Simulation summary

compound; symmetry; case; method; remark; result; experimental value
delta-molybdenum mononitride; P6₃mc, hexagonal; +2% biaxial strain parallel to (0001), zero out-of-plane strain; DFT (PBE); -; mean in-plane normal stress in the tension-positive convention 12.85 GPa; -
GeSi₅; C2/m, monoclinic; -; PET-OMat-S (machine-learned potential); -; atomic volume 20.9 Å^3/atom; -
GaInN₂; R3m, rhombohedral; -; DFT (PBEsol); without LO-TO splitting; ω_max(Γ) 647 cm⁻¹; -
delafossite CuInO2; R-3m; +2.25% biaxial strain in the (0001) plane; PBE0; -; computed electronic band gap 2.18 eV; -
Mg2PBr; P3m1; -3.6% biaxial strain in the (0001) plane; DFT (PBE); -; atomic volume 22.1 Å^3/atom; -
AlGa₂N₃; P3m1, trigonal; -2% [112̄0] uniaxial strain; DFT (PBEsol); -; atomic volume 10.9 Å^3/atom; -
LiMnVF6; P42nm; -0.75% biaxial strain in the (110) plane; PET-OMat-S (machine-learned potential); -; atomic volume 12.2 Å^3/atom; unstrained LiMnVF6 (P42nm): volume = 11.72 Å³/atom (293 K, diffraction)
Cs2PbSnIBr5; Pmmm; -; vdW-DF-C09; doubtful: it includes the strain energy of another functional's geometry; ΔEf -1.61 eV atom⁻¹; -
antifluorite lithium oxide; -; +2.4% (110) biaxial strain; PET-MAD-S 1.6 (machine-learned potential); -; atomic volume 8.3 Å^3/atom; unstrained Li2O (Fm-3m): volume = 8.22 Å³/atom (diffraction)
ReSSe; R3m, rhombohedral; same cell size and shape as WSSe; DFT-LDA; -; "electronic DOS in a window of about ±0.2 eV centered on the Fermi energy 0.880 states/eV per atom; Fermi-surface average of vF 2.750 10⁵ m/s"; -
AlLa₂O₆Sc; C2/m, monoclinic; same cell size and shape as La₂LuAlO₆; DFT-LDA; -; directionally averaged hole effective mass (harmonic mean) 1.372 m_0; -
Co₅Ru; Amm2, orthorhombic; -; DFT (PBE); -; magnetic moment 1.17 μB per atom; -
hexagonal sodium bismuthide; P6₃/mmc, hexagonal; -; HSE06 hybrid DFT; -; computed electronic band gap 0.17 eV; Na3Bi (bilayer (two triple layers), (001) oriented, P63/mmc): band gap = 0.41 eV (few layers, film, 2 layers, 5 K, scanning tunnelling spectroscopy)
InAlO3; C2/m; +4.5% uniaxial strain along [001], other dimensions held; DFT (PBEsol); doubtful; directionally averaged hole effective mass (harmonic mean) 3.158 m_0; -
MoN₂W; P6̄m2, hexagonal; +2% biaxial strain parallel to (0001), zero out-of-plane strain; DFT (PBEsol); -; "nearest-neighbor distance averaged over all atoms 2.176 Å; distance from tungsten to the closest atom in its first coordination shell 2.159 Å; longest W–neighbour distance in the first coordination sphere 2.208 Å"; -
CdMnTe2; Cm; -; PBE+U; -; "directionally averaged hole effective mass (harmonic mean) 0.280 m_0; largest on-site spin moment 4.571 Bohr magnetons"; -
KCu3MnS4; P-43m; -; revPBE; -; ΔEf -0.49 eV atom⁻¹; -
Ge₅N₈Si; Cc, monoclinic; -2.4% (001) biaxial strain; DFT (PBEsol); -; atomic volume 11.7 Å^3/atom; -
vacancy-ordered double perovskite cesium hexachlorostannate; -; -; PET-OMAD-S (machine-learned potential); -; atomic volume 30.8 Å^3/atom; volume = 30.97 Å³/atom (diffraction)
GaMgO₄Sc; Imma, orthorhombic; -; DFT (PBEsol); -; "minimum optical phonon frequency ω_min at the Γ point (imaginary modes negative) 120.6 cm⁻¹; relative permittivity εr (electronic contribution, averaged over directions) 3.912; directionally averaged long-wavelength refractive index 1.978"; -
N₅Sc₃Y₂; R3̄m, rhombohedral; -3% strain along [0001], no Poisson relaxation; DFT (PBEsol); -; computed electronic band gap 0.00 eV; -
CoCu3Al3; R3m; -; DFT-LDA; doubtful: it includes the strain energy of another functional's geometry; ΔEf -0.12 eV atom⁻¹; -
rock-salt TiN; Fm-3m; +3% uniaxial strain along [001], other dimensions held; DFT (PBE); -; "electronic DOS in a window of about ±0.2 eV centered on the Fermi energy 0.449 states/eV per atom; Fermi-surface average of vF 6.676 10⁵ m/s; E_strained − E_unstrained 14.07 meV per atom; σ (uniaxial, tension positive) 14.86 GPa"; -
C₂NbTa; Cm, monoclinic; -; PW91; -; electronic DOS in a window of about ±0.4 eV centered on the Fermi energy 0.329 states/eV per atom; -